Simulation summary

We ran PBE on the point defect Ag_{Mn} in tetragonal MgMnTe2 (P-4m2) (on 1 of 8 sublattice sites) and found that its a-axis length is 4.515 Å, its c-axis lattice parameter is 6.417 Å, its average of the 4 shortest interatomic distances from the doping site is 2.807 Å and its change in cell volume per atom is 0.165 %.

We ran PBE on orthorhombic B4AlSb5 (Imm2) and found that its a-axis length is 3.840 Å, its b is 19.45 Å, its c-axis lattice parameter is 5.485 Å, its density ρ is 5.506 g/cc, its average distance from each atom to its closest neighbor is 2.333 Å and its average distance from Sb to its 3 nearest neighbors is 2.334 Å.

We ran PBEsol on a (11-20) film of NbN (about 7 Å thick) and found that its a-axis length is 2.856 Å, its b is 5.082 Å, its average distance from each atom to its closest neighbor is 2.131 Å and its vertical distance between the top and bottom atoms is 5.687 Å.

When rhombohedral Cd2Al3CrS8 (R-3m) is calculated with r²SCAN, the a-axis length is 7.264 Å and the c-axis lattice parameter is 17.90 Å.

We ran PBEsol on the point defect Se_{As} in hexagonal Ag3As (P63cm) (on 1 of 6 sublattice sites) and found that its a-axis length is 7.779 Å, its c-axis lattice parameter is 8.228 Å, its average of the 11 shortest interatomic distances from the doping site is 2.926 Å and its change in cell volume per atom is 0.750 %.

When the point defect Zr_{Ti} in tetragonal SrTiO3 (I4/mcm) (on 1 of 8 sublattice sites) is calculated with PBEsol, the a-axis length is 5.539 Å, the c-axis lattice parameter is 7.881 Å, the average of the 6 shortest interatomic distances from the doping site is 2.055 Å and the change in cell volume per atom is 2.427 %.

We ran r²SCAN on the point defect Ge_{Bi} in rhombohedral ScBiAl2O6 (R3) (on 1 of 4 sublattice sites) and found that its a-axis length is 5.201 Å, its c-axis lattice parameter is 13.17 Å, its average of the 6 shortest interatomic distances from the doping site is 2.148 Å and its change in cell volume per atom is -1.199 %.

When 3R-CuInO2 is calculated with PBEsol, the a-axis length is 3.309 Å, the c-axis lattice parameter is 17.26 Å, the density ρ is 6.404 g/cc, the average distance from each atom to its closest neighbor is 1.910 Å and the average distance from In to its 6 nearest neighbors is 2.183 Å. Measurements on it find a = 3.29, c = 17.39 Å (3-layer polytype, powder).

When the point defect Ni_{Ag} (next to 12 Ag) in cubic LiAg7 (Fm-3m) (on 1 of 28 sublattice sites) is calculated with LDA, the a-axis length is 7.925 Å, the average of the 12 shortest interatomic distances from the doping site is 2.755 Å and the change in cell volume per atom is -1.426 %.

We ran rev-vdW-DF2 on the point defect W_{Mo} in hexagonal TaMoSe4 (P-6m2) (on 1 of 4 sublattice sites) and found that its a-axis length is 3.377 Å, its c-axis lattice parameter is 12.94 Å, its average of the 6 shortest interatomic distances from the doping site is 2.555 Å and its change in cell volume per atom is 0.064 %.

When SnSe2O6 (P21/c) is calculated with PBEsol, the a-axis length is 4.809 Å, the b is 8.595 Å, the c-axis lattice parameter is 7.015 Å and the lattice parameter β (conventional cell) is 110.9 degrees. When it is measured, a = 4.784, b = 8.529, c = 6.943 Å (single crystal, single-crystal X-ray diffraction, on the paper's own axes).

When W substituting for Ta (site 1 of 2) in Ta3Nb2C5 (C2/m) (16.7% W) is calculated with PBEsol, the a-axis length is 10.40 Å, the b is 3.137 Å, the c-axis lattice parameter is 7.681 Å, the average of the 6 shortest interatomic distances from the doping site is 2.202 Å and the change in cell volume per atom is -0.713 %.